{"formula": "FeAl", "sg": "Pm-3m", "case": "at 7.5 GPa", "xc": "MEAM (force field)", "V/N [A^3/atom]": 11.8, "experimental value": "FeAl (Pm-3m) at ambient pressure: volume 12.32 Å³/atom (diffraction)"}
{"formula": "orthorhombic MoGe2", "xc": "PBEsol", "largest Mo–ligand distance in the first coordination shell [Å]": 2.862}